Computed values

DFT-r2SCAN run on CaNi4S4O4 (C2/m, monoclinic) finished: transverse elastic wave velocity in the polycrystal = 2.849 km/s, θD^el = 400.6 K
rMGGAC run on P2Se3 (P-3m1, trigonal), lattice fixed to that of As2Se3 finished: calculated band-gap energy = 0.4 eV
DFT-PBEsol run on MgCd2Zn2O5 (R3m, rhombohedral) finished: mean atomic volume = 13 Å³ per atom
DFT-PBEsol run on Cu2AuBiSe4 (I-42m, tetragonal) (remark: doubtful: the cell and its end members may not have kept one structure) finished: energy of mixing ΔE_mix (reference states: Cu3BiSe4 and Au3BiSe4, both in space group I-42m) = 6.943 meV atom⁻¹
DFT-HSE06 run on ReRuRhGe (F-43m, cubic) finished: calculated band-gap energy = 0.0 eV
PET-MAD-S 1.6 (machine-learned potential) run on ScCu4Al (F-43m, cubic) finished: bulk modulus B = 115 GPa
PET-OMat-S (machine-learned potential) run on Sc2TeS (R3m, rhombohedral), (11-20) plane strained biaxially by +2% finished: mean atomic volume = 22 Å³ per atom
PBEsol+DMFT run on TiIrNiZn (I-4m2, tetragonal) finished: long-time d-shell moment in the paramagnet (maximum over sites) = 0.101 μB, largest instantaneous d-shell magnetic moment = 1.590 μB, effective mass enhancement = 1.160
rVV10 run on Zr3Se4TeS (Cm) finished: mean atomic volume = 27 Å³ per atom
DFT-HSE06 run on Ta4NbMo2 (Cmmm, orthorhombic) finished: bulk modulus B = 217 GPa
DFT-PBEsol run on beta-Lu2Si2O7 finished: lowest optical-branch frequency at the BZ center (negative for an imaginary mode) = 89.23 1/cm, average high-frequency dielectric constant = 3.327, zero-frequency electronic refractive index (directional average) = 1.824 [expt.: Lu2Si2O7 (C2/m): refractive index = 1.74 (Ce-doped)]
DFT-HSE06 run on MgZn4Se3Te2 (Cm, monoclinic) finished: mean atomic volume = 26 Å³ per atom
PBEsol+D3(BJ) run on BaSe3 (P-421m, tetragonal), at 1.5 gigapascals finished: calculated band-gap energy = 0.8 eV [expt.: BaSe3 (P-421m) at ambient pressure: band gap = 1.6 eV (powder, optical absorption edge)]
DFT-PBEsol run on HfTeH2 (R3m) finished: ΔEf = -0.6 eV atom⁻¹
DD-PBE0 run on Cu2ZnSiS2Se2 (Fmm2), at 6 GPa finished: calculated minimum vertical band gap = 2.077 eV
DFT-r2SCAN run on Al4AsS3 (I4/mmm, tetragonal) finished: average DOS within approximately ±0.4 eV of the Fermi level = 0.302 states/eV per atom, largest normal-mode wavenumber at the simulation cell's Brillouin-zone center = 277.5 1/cm